When the (100) surface of MnP-type NiSi (Pnma) (5.1 Å film) is calculated with revPBE, the N(E) within ~0.2 eV of EF is 0.737 states/eV per atom.

We ran r2SCAN+D3(BJ)-ATM on a neutral Hf vacancy (next to 3 Se and 3 Te) in HfTaSe3Te (Pm) (24-atom cell) and found that its N(E) within ~0.4 eV of EF is 0.351 states/eV per atom.

We ran GGA-PBEsol on CsMgF3 (Pm-3m) and found that its lattice parameter a is 4.176 angstrom, its theoretical density is 4.883 g/cm³, its mean nearest-neighbor separation is 2.261 angstrom and its average distance between Mg and its 6 nearest neighbours is 2.088 angstrom.

When V_C (q = 0) in B1 TiC (simulation box of 32 atoms) is calculated with GGA-PBEsol, the mean radial displacement of the defect's first coordination shell (positive outward) is 0.078 angstrom and the max. displacement of host atoms is 0.078 angstrom.

When a WMoSi4(010) slab (Cmmm, orthorhombic) (thickness t = 7.9 Å) is calculated with GGA-PBE, the N(E) within ~0.2 eV of EF is 0.487 states/eV per atom.

We ran GGA-PBEsol on HfZr3Ti2N6 (Amm2, orthorhombic) and found that its N(E) within ~0.4 eV of EF is 0.363 states/eV per atom.

We ran GGA-PBEsol on Ga substituting for Si in ThTc2Si2 (I4/mmm) (under +1.6% of biaxial strain in the (001) plane (on the ordered crystal's own axes), 1 in 10) and found that its substitution energy is 1.27 eV.

When LaSc7 (P-6m2, hexagonal) is calculated with GGA-PBEsol, the ΔHf is 0.04 eV atom⁻¹.

In the lab, ZrSe2 (P-3m1) shows a work function of 5.22 eV (single crystal, (001) face, photoemission). We ran GGA-PBE on an isolated sheet of ZrSe2 (P63/mmc, hexagonal) (5L) and found that its work function is 5.73 eV.

When Na4ZrSnSe6 (P1, triclinic) is calculated with MACE-MPA-0 (machine-learned potential) (remark: doubtful: the cell and its end members may not have kept one structure), the energy of mixing ΔE_mix (reference states: Na2SnSe3 and Na2ZrSe3, both in space group P-1) is 18.17 meV atom⁻¹.

We ran LDA on hcp Fe (P63/mmc, hexagonal) and found that its N(E) within ~0.2 eV of EF is 1.184 states/eV per atom and its average Fermi velocity is 3.817 10⁵ m/s.

We ran GGA-PBE on V_O (q = 0) (site 2 of 6) in MgZn2O3 (P3m1, trigonal) (simulation box of 36 atoms) and found that its mean radial displacement of the defect's first coordination shell (positive outward) is 0.022 angstrom and its max. displacement of host atoms is 0.034 angstrom.

We ran PET-OMat-S (machine-learned potential) on TaNiAl2 (I-4m2, tetragonal) and found that its bulk modulus K is 145 GPa.

When SnSi2O6 (C222) is calculated with GGA-PBE (remark: doubtful: it includes the strain energy of another functional's geometry), the energy of mixing ΔE_mix (reference states: SiO2 and SnO2, both in space group P6422) is 3.882 meV atom⁻¹.

We ran PBE+D3(BJ) on a sheet of Ga3Se2S (Cm) (1 layer) (remark: doubtful) and found that its ionisation energy is 6.07 eV.

Experiment gives RbF (Fm-3m) a volume of 22.43 Å³/atom (diffraction). When rock salt RbF is calculated with GGA-PBE, the V/N is 23.7 Å³ per atom.

When a B3Al2As5(100) slab (C2, monoclinic) (thickness t = 8.2 Å) is calculated with HSE06@PBE, the E_vac − E_CBM is 3.63 eV.

When the (110) surface of K3GaP2 (C2/c) (21.8 Å film) is calculated with HSE06@PBE, the calculated minimum vertical band gap is 1.822 eV.

When CrB (Cmcm) is measured, the formation enthalpy is -75.31 kJ/mol (298 K). We ran MACE-MPA-0 (machine-learned potential) on CrB (Cmcm, orthorhombic) and found that its ΔHf is -0.55 eV atom⁻¹.

When V_O (q = 0) (next to 2 Al, 1 Ga and 1 Mg) in MgGaAlO4 (Imma, orthorhombic) (28 atoms per supercell, pure elements as reference) is calculated with GGA-PBEsol, the formation enthalpy is 6.08 eV.

We ran GGA-PBE on an Y3C2Br(11-20) slab (P-3m1, trigonal) (thickness t = 7.2 Å) and found that its ionisation energy is 2.57 eV.

When an α-Ti(0001) slab (thickness t = 9.3 Å) is calculated with PW91, the N(E) within ~0.2 eV of EF is 1.739 states/eV per atom.

When Mn0.50Zn0.50 (alloy, β1, CsCl type, Pm-3m) is measured, the ordered moment is 3.4 μB (for Mn, canted, total Mn moment, neutron diffraction). When MnZn (Pm-3m, cubic) is calculated with WC (remark: not the ground state), the N(E) within ~0.2 eV of EF is 0.543 states/eV per atom, the average Fermi velocity is 3.029 10⁵ m/s, the electron spin polarization in an energy window around EF is -26.80 % and the largest on-site spin moment is 2.864 Bohr magnetons.

When a 2H-GaSb(10-10) slab (thickness t = 3.8 Å) is calculated with PET-OMat-S+D3(BJ) (machine-learned potential), the γ_surf is 0.54 J/m².